| Formula | Space group | Functional | Remark | Result | expt. |
|---|---|---|---|---|---|
| BaMgZnAl₂ | Imm2, No. 44 | DFT (r2SCAN) | - | C44 41.7 GPa; C55 42.8 GPa; C66 30.4 GPa | - |
| NaCeTi₂O₆ | R32, No. 155 | r2SCAN+U | - | heat of formation -3.3 eV/atom | - |
| Tl₂SrCaBr₆ | R3, No. 146 | r2SCAN shifted to the HSE06 gap + spin-orbit coupling | - | long-wavelength index of refraction 1.89; optical permittivity ε_opt 3.56; real part of the complex refractive index at 589 nm 1.94; optical anisotropy Δn in the long-wavelength limit 0.040; refractive-index anisotropy at 589 nm 0.046; Abbe number 22 | - |
| CaY3Mg8 | P3m1 | DFT (r2SCAN) | metallic, and in good metals electrons carry most of the heat | Pugh's ductility index (B/G) 1.53; P-wave velocity VP 5.43 km/s; vt 3.21 km/s; average sound velocity 3.55 km/s; Debye characteristic temperature 355 K; minimum lattice contribution to the thermal conductivity 0.74 W/m·K | - |
| Cu₂Au₃Ga | Cmmm, No. 65 | DFT (r2SCAN) | - | avg. Bader vol. (Cu) 11.1 Å³; avg. Bader vol. (Au) 18.9 Å³; avg. Bader vol. (Ga) 12.0 Å³ | - |
| Sr₂Zn₆Si₃ | P-62m, No. 189 | DFT (r2SCAN) | - | Sr-site Vzz -0.23 ×10²¹ V/m²; EFG asymmetry parameter η at the Sr site 0.00; Sr quadrupolar coupling constant CQ (absolute value) 1.69 MHz; highest-frequency Sr NQR line 0.281 MHz; Si-site Vzz -1.69 ×10²¹ V/m²; EFG asymmetry parameter η at the Si site 0.09 | - |
| MgPd₇As₂ | I4/mmm, No. 139 | DFT (r2SCAN) | - | Re εr at 633 nm wavelength -7.2; imaginary part of the dielectric function at 633 nm 20 | - |
| Y3Mg2RhPt2Zn | Amm2 | DFT (r2SCAN) | - | (ρλ)_max (worst transport axis) 30.9 ×10⁻¹⁶ Ω m² | - |
| Au₂InGa₂ | P6₃/mmc, No. 194 | DFT (r2SCAN) | - | Im ε_inter at ħω = 3 eV 10; Im ε_inter at ħω = 5 eV 3.6 | - |
| ScRhGa₅ | P4/mmm, No. 123 | DFT (r2SCAN) | - | ωp 5.26 eV; root-mean-square Fermi velocity 8.12 ×10⁵ m/s; bulk resistivity × electron mean free path 14.9 ×10⁻¹⁶ Ω m²; smallest principal plasma frequency 4.48 eV; ωp,max 5.61 eV; ρ × λ (best axis) 13.3 ×10⁻¹⁶ Ω m² | - |
| Sr₃Ir₄Sn₄ | I-43m, No. 217 | DFT (r2SCAN) | - | DOS at EF with SOC 0.65 per eV per atom | - |
| Nb₄Al | Fmmm, No. 69 | DFT (r2SCAN) | - | bare intraband plasma frequency ħω_p 6.09 eV; lowest bare plasma energy over all polarisations 3.84 eV; first (lowest) plasmon energy 20.37 eV; plasmonic figure of merit −ε′/ε″ at 633 nm 0.20; solar absorptivity of the opaque material 33 %; luminous transmittance of a 10 nm thick film 19 % | - |
| KTlNpCl6 | P-31c | r2SCAN+rVV10 | - | mh (∥ ab) 12 m0; c-axis hole mass mh,c 7.9 m0 | - |
| TbCrO₄ | I4₁/a, No. 88 | hybrid DFT (HSE06) | 4f moments left out | max. abs. magnetic moment per Cr atom (within atomic spheres) 0.80 μB | ordered moment = 1.089 μB (for Cr, 2 K, neutron powder diffraction) |
| Sr₄CuZnW₂O₁₂ | P4/m, No. 83 | r2SCAN+U | - | absolute local spin moment on Cu including SOC 0.75 μB | - |
| Ra₂Nb₂O₇ | Cmc2₁, No. 36 | DFT (r2SCAN) | - | avg. Bader vol. (Ra) 26.1 Å³; avg. Bader vol. (Nb) 10.0 Å³; avg. Bader vol. (O) 14.9 Å³ | - |